{"compound": "SiO2", "space_group": "I4/mmm", "method": "DFT-HSE06", "calculated minimum direct band gap [eV]": 7.52, "experiment": "SiO2 (P42/mnm): optical gap 8.75 eV (single crystal, 290 K, optical absorption threshold)"}